Computed values

| compound | symmetry | method | remark | calculated band gap [eV] | experiment |
|---|---|---|---|---|---|
| BaHfN₂ | P4/nmm | r²SCANh | - | 2.32 | band gap = 2.17 eV (polycrystal, optical absorption edge) |
| La6Ac2O10NF | P2/m | HSE06 | - | 3.55 | - |
| Co₄Fe₉Zn₁₂ | I4/mmm | r2SCAN | - | 0.00 | - |
| O₆SmV₂Y | P2₁/m | HSE06 | 4f levels left out | 2.52 | - |
| InSeBr | R3m | HSE06+D3 | - | 2.30 | - |
| Al₈In₆IrO₂₄Tl | P-3m1 | r²SCANh | - | 2.05 | - |
| Co2Sb3As | P21 | r²SCAN+rVV10 | - | 0.00 | - |
| Cs₃Li₂Se₂Si | P-42m | HSE06 | - | 2.10 | - |